Computed values

ilmenite-type MnNiO3 (#148), -1.6% (11-20) biaxial strain | PBE+U | electron effective mass 2.69 m_0
TiO2 (titanium dioxide) (#154), +0.8% (0001) biaxial strain | GFN1-xTB (tight binding) | lowest optical phonon frequency at Γ (imaginary shown as negative) 43.82 cm⁻¹
FeCo3PdNi3 (#115), under uniaxial strain of +1.2% in the [001] direction | LDA | average DOS within approximately ±0.2 eV of the Fermi level 1.164 states/eV per atom | spin polarisation of the electronic states near the Fermi level -65.34 % | highest spin moment of any atom 2.516 μB
2H-gallium phosphide, -0.75% (0001) biaxial strain | GFN1-xTB (tight binding) | atomic volume 22.3 Å^3/atom; vs measured: unstrained GaP (F-43m): volume 20.24 Å³/atom (diffraction)
MoSeTe, atomically thin sheet, biaxial in-plane strain ε = +3.6% | GLLB-SC | calculated E_g^dir 1.271 eV
ScTaO4 (scandium tantalate) (#115), in the YTaO4 lattice | revPBE (remark: doubtful) | electron effective mass 0.70 m_0
Zn2STe (#156) | PBEsol | calculated band-gap energy 0.23 eV; vs measured: ZnS0.5Te0.5 (alloy): band gap 2.36 eV
GaAlBi2 (P-4m2) | LDA (remark: doubtful) | isotropic shear modulus μ (Hill approximation) 19.93 GPa | E_VRH 52.19 GPa | C11 76.61 GPa | C12 23.69 GPa | C13 36.34 GPa | C33 64.54 GPa
rutile tin dioxide, under uniaxial strain of -3% in the [001] direction | PBE | hole effective mass (harmonic mean over directions) 1.452 m_0 | strain energy E_s 11.16 meV per atom | applied uniaxial stress (σ > 0 for tension) -9.484 GPa
SnGeO4 (#216) | LDA | atomic volume 23.4 Å^3/atom
WC-type molybdenum phosphide, under uniaxial strain of +1.2% in the [11-20] direction | PET-OMat-S (machine-learned potential) | atomic volume 14.6 Å^3/atom; vs measured: unstrained MoP (P-6m2): volume 14.35 Å³/atom (diffraction)
ilmenite cadmium metastannate (#148), +1.5% (11-20) biaxial strain | PBEsol | strain energy E_s 3.378 meV per atom | mean biaxial stress (tension positive) 2.935 GPa
rutile-type iridium oxide | PBEsol | E_f -0.89 eV per atom; vs measured: formation enthalpy -240.16 kJ/mol, or -0.8297 eV/atom (298 K)
Si2CO6 (#21) | PBEsol | lowest optical phonon frequency at Γ (imaginary shown as negative) -145.5 cm⁻¹ | mean clamped-ion dielectric constant 2.588
Pb2ZrSnO6 (#123) | SevenNet-0 (machine-learned potential) (remark: without LO-TO splitting) | highest phonon wavenumber at q = 0 (without LO–TO splitting) 718 cm⁻¹
Th3Pb2 (P4/mbm) | SevenNet-l3i5 (machine-learned potential) | lowest optical phonon frequency at Γ (imaginary shown as negative) 32.10 cm⁻¹
Hf2ZrS5Se (#156), +0.75% (0001) biaxial strain | PBE+D3(BJ) | electron effective mass 0.67 m_0
ReRu (#221) | PBEsol | magnetic moment per atom 0.16 μB/atom
RhPt (R-3m), +1.2% shear strain between [1-100] and [11-20] | PET-OMAD-S (machine-learned potential) (remark: without LO-TO splitting) | highest phonon wavenumber at q = 0 (without LO–TO splitting) 225 cm⁻¹
1T-hafnium disulfide (#164) | optB88-vdW | C33 46.64 GPa | C44 12.65 GPa | Poisson's ratio ν_H in the Hill approximation 0.223
InGaAsSb (#25), under uniaxial strain of -2.25% in the [010] direction | BLYP | atomic volume 31.6 Å^3/atom
FeCrO4 (iron(II) chromate), atomically thin sheet, uniaxial strain ε_yy = +3%, y in-plane and ⊥ shortest lattice vector | PBE | average DOS within approximately ±0.2 eV of the Fermi level 0.856 states/eV per atom | spin polarisation of the electronic states near the Fermi level -18.47 % | highest spin moment of any atom 1.849 μB | strain energy E_s 5.346 meV per atom | uniaxial stress (tension positive) 2.729 N/m
Sn3SiO8 (Immm), +1.5% biaxial strain in the (001) plane | HSE06@PBE | calculated E_g^dir 2.972 eV
Pb2Si3 (#8) | PBEsol | E_f 0.37 eV per atom
CdPbTe2 (#156) | r²SCAN (remark: doubtful) | hole effective mass (harmonic mean over directions) 0.486 m_0
Au2In (#194) | PBE | E_f -0.10 eV per atom
Hg3SeTe2 (#44) | Stillinger-Weber (force field) | atomic volume 31.7 Å^3/atom
B2 TiRu (#221), +1.2% (111) biaxial strain | PBE | length of lattice vector a 3.094 Å | mass density 8.350 g/cm³ | nearest-neighbor distance averaged over all atoms 2.639 Å | shortest Ru–X distance (X in the first shell) 2.639 Å | largest Ru–ligand distance in the first coordination shell 2.693 Å | relative change in the (111) interplanar spacing -1.107 %; vs measured: unstrained TiRu (CsCl type, Pm-3m): a = 3.06 Å
Co2NiSi6 (#164), -1.5% (0001) biaxial strain | PBEsol | relative change in the (0001) interplanar spacing 0.887 %
double perovskite barium nickel tungstate, shear strain of +4.5% between the [110] and [001] directions | PBEsol | nearest-neighbor distance averaged over all atoms 2.120 Å | shortest Ba–X distance (X in the first shell) 2.792 Å | largest Ba–ligand distance in the first coordination shell 2.884 Å
Sc2InGaO6 (#146) | r2SCAN+rVV10 | calculated band-gap energy 3.87 eV
HfGeSi2O8 (#5) | PBE | electron effective mass 0.63 m_0